compound & space group & case & observed & functional & remark & result \\
\hline
tetragonal ordered Sn0.5Ge2.5V2 & #82 & - & - & r2SCAN & - & ΔHf 0.22 eV atom⁻¹ \\
hexagonal Ta2Tc3Fe & #194 & - & - & PBE & - & total magnetic moment per atom 0.00 μB/atom \\
hexagonal HfVB2 & #194 & - & - & PBE & - & ΔHf -0.62 eV atom⁻¹ \\
hexagonal InBNP & #187 & - & - & PET-OMAD-S+D3(BJ) (machine-learned potential) & - & G_VRH 34.02 GPa; Young's modulus E in the Hill approximation 90.02 GPa; elastic constant C11 341.9 GPa; elastic constant C12 196.1 GPa; elastic constant C13 17.13 GPa; elastic constant C33 39.69 GPa \\
tetragonal YSc4AlN6 & #99 & (001)-plane biaxial strain: -2% & - & PBEsol & - & cell volume per atom 11.1 Å³ per atom \\
monoclinic Ga2AlBAs4 & #6 & uniaxially strained by -1.5% along [100] & - & PBE & - & cell volume per atom 21.0 Å³ per atom \\
trigonal K2GeF6 & - & - & - & r2SCAN & - & CBM effective mass 0.69 m_0 \\
trigonal ordered In0.5Ga0.5P & #156 & - & In0.5Ga0.5P (alloy, F-43m): highest zone-centre phonon 372 cm⁻¹ (infrared transmission) & PET-OMat-S (machine-learned potential) & without LO-TO splitting & maximum zone-center phonon frequency (no LO-TO splitting) 341 cm⁻¹ \\
rhombohedral Zn2HfSnO6 & #146 & +3% shear deformation between [0001] and [11-20] & - & r2SCAN & - & CBM effective mass 0.30 m_0 \\
GeSe & - & sheet, biaxially strained in plane by +3% & - & PBE & - & valence band maximum below the vacuum level 4.92 eV \\
monoclinic BiNbTe4 & #11 & - & - & revTPSS & doubtful: it includes the strain energy of another functional's geometry & ΔHf -0.21 eV atom⁻¹ \\
monoclinic ordered Ga0.75Al0.25P & #8 & - & - & PBE & - & calculated minimum direct energy gap 1.488 eV \\